compound & space group & system & functional & remark & highest zone-center phonon frequency [cm⁻¹] & measured \\
\hline
alpha-NaCoO2 & - & - & PET-OMAD-S (machine-learned potential) & without LO-TO splitting & 578 & highest zone-centre phonon 586 cm⁻¹ (powder, Raman scattering) \\
ScAgO2 & P6_3/mmc & - & PET-OMAD-S (machine-learned potential) & without LO-TO splitting & 672 & - \\
ScInYN3 & P3m1 & - & PET-OMAD-S (machine-learned potential) & without LO-TO splitting & 599 & - \\
fluorite-type HgF2 & - & - & GGA-PBEsol & without LO-TO splitting & 239 & - \\
zircon-type YAsO4 & I4_1/amd & - & PET-OMAD-S (machine-learned potential) & without LO-TO splitting & 851 & highest zone-centre phonon 888 cm⁻¹ (powder, Raman) \\
KTiS2 & P-3m1 & - & GGA-PBEsol & without LO-TO splitting & 394 & - \\
NaAsCO & R3m & - & GGA-PBEsol & without LO-TO splitting & 1909 & - \\
CdAs2O6 & P-31m & +0.75% uniaxial deformation along [0001] & GGA-PBEsol & without LO-TO splitting & 720 & - \\
SbGaNAs & Pmm2 & - & MACE-MPA-0 (machine-learned potential) & doubtful: it relaxed to a cell whose proportions differ from the given one's by over 8%; without LO-TO splitting & 385 & - \\
δ′-NbN & P6_3/mmc & - & GGA-PBEsol & without LO-TO splitting & 661 & - \\
Heusler ScPd2Sn & Fm-3m & - & GGA-PBEsol & without LO-TO splitting & 211 & - \\
B2 NiAl & Pm-3m & - & r²SCAN & without LO-TO splitting & 310 & - \\
TaWSi & P3m1 & - & r²SCAN & without LO-TO splitting & 426 & - \\
CsCl-type YZn & - & -3% uniaxial deformation along [001] & r²SCAN & without LO-TO splitting & 151 & - \\
Al2AsSb & P-4m2 & - & r²SCAN & without LO-TO splitting & 364 & - \\
YScGaN3 & P3m1 & - & GGA-PBEsol & without LO-TO splitting & 613 & - \\
zinc-blende BeSe & - & - & GGA-PBEsol & without LO-TO splitting & 509 & BeSe (F-43m): highest zone-centre phonon 501 cm⁻¹ (film, Raman scattering) \\
spinel Mg2SiO4 & - & -1.6% (001) biaxial strain & GGA-PBEsol & without LO-TO splitting & 831 & unstrained Mg2SiO4 (spinel, Fd-3m): highest zone-centre phonon 837 cm⁻¹ (powder, micro-Raman) \\
L12 ScGa3 & - & - & GGA-PBEsol & without LO-TO splitting & 255 & - \\
RhCuAl2 & P4/mmm & - & GGA-PBEsol & without LO-TO splitting & 372 & - \\
CdHgTe2 & P-4m2 & - & GGA-PBEsol & without LO-TO splitting & 147 & - \\
HgZnSe2 & P3m1 & - & GGA-PBEsol & without LO-TO splitting & 207 & - \\
B2 IrAl & - & -1.5% biaxial strain in (001), no Poisson relaxation & GGA-PBEsol & without LO-TO splitting & 315 & - \\
B2PSb & R3m & - & GGA-PBEsol & without LO-TO splitting & 764 & - \\